Simulation summary

crystal, symmetry, functional, result, expt.
TiNiSi, P63mc, PBEsol, V/N 13.1 Å³/atom, TiNiSi (Pnma): volume = 13.19 Å³/atom (diffraction)
AgCuMg4, #123, PBEsol, heat of formation -0.10 eV per atom, -
SeSnTe3Zn2, #8, PBEsol, "Hill-averaged shear modulus G_H 19.25 GPa; Young's modulus (Voigt–Reuss–Hill average) 49.10 GPa; maximum zone-centre vibrational frequency of the computational cell 205.5 1/cm; energy of mixing ΔE_mix (reference states: Zn2SnSe4 and Zn2SnTe4, both in space group P-42m) 10.15 meV atom⁻¹; VRH Poisson's ratio 0.276; v_L (polycrystal) 3.293 km/s", -
Mg2Sc2Au2AgZn, P-4m2, PBEsol, density of states N(E) averaged over approximately E_F ± 0.2 eV 0.556 states/eV per atom; Hill-averaged shear modulus G_H 37.81 GPa; Young's modulus (Voigt–Reuss–Hill average) 99.99 GPa; elastic tensor component C11 160.0 GPa; elastic tensor component C12 39.23 GPa; elastic tensor component C13 81.38 GPa, -
FIRb, #139, MS-PBEl, calculated E_g 2.18 eV, -
AgCu2, #129, HSE06, lowest q = 0 optical phonon frequency ν_opt (minus sign if imaginary) 53.80 1/cm, -
ScAlSi, Cmcm, PBEsol, density of states N(E) averaged over approximately E_F ± 0.2 eV 0.319 states/eV per atom; Hill-averaged shear modulus G_H 72.59 GPa; Young's modulus (Voigt–Reuss–Hill average) 176.4 GPa; Drude plasma energy ħω_p averaged over directions 4.069 eV; ⟨ρλ⟩ (orientational average) 17.85 10⁻¹⁶ Ω m²; VRH Poisson's ratio 0.215, -
GaKSe2, #122, HSE06, calculated E_g 2.79 eV, -